Cs2KCrF6 (Fm-3m) by DFT (r2SCAN) => Poisson's ratio (Hill average) 0.285, longitudinal speed of sound in a polycrystal 3.983 km/s, transverse speed of sound in a polycrystal 2.184 km/s, elastic Debye temperature 275.7 K
CrCu3 (Pm-3m) by DFT (r2SCAN) (remark: not the ground state) => density of states within about 0.2 eV of the Fermi level 0.396 states/eV per atom, mean Fermi velocity 5.762 10⁵ m/s, spin polarisation near the Fermi level -18.39 %, largest spin moment on one atom 3.742 μB
cesium iodate (R3m, No. 160), -0.8% biaxial strain in the (0001) plane by DFT (r2SCAN) => lattice constant a 6.568 Å, lattice constant c 8.131 Å, density 5.047 g/cm³, strain normal to the (0001) plane 0.531 %; vs experiment: unstrained CsIO3 (R3m): a = 6.605, c = 8.087 Å (296 K, diffraction); unstrained CsIO3 (monoclinic): density = 4.937 g/cm³ (293 K)
Co3PtAl2 (Cm) by DFT-PBEsol => density 9.756 g/cm³, mean distance to the nearest neighbour 2.446 Å, lattice constant a 10.61 Å, lattice constant b 2.698 Å, lattice constant c 5.172 Å, β of the conventional cell 101.7 °
CoNi₂Rh₃Al₆ (Pm, No. 6) by r²SCAN+rVV10 => net moment 0.09 μB/atom
Sr₂ZrAu₃Sb₄ (P4̄m2, No. 115), on the lattice of Sr2ZrPd3Sb4 by HISS => computed band gap 0.00 eV
Mo₂As₃ (C2/m, No. 12), +2% uniaxial strain along [001], other dimensions held by hybrid DFT (HSE06) => density of states within about 0.2 eV of the Fermi level 0.243 states/eV per atom
LaNb₂Al₄ (I4/mmm, No. 139) by DFT-PBEsol => energy of formation -0.36 eV/atom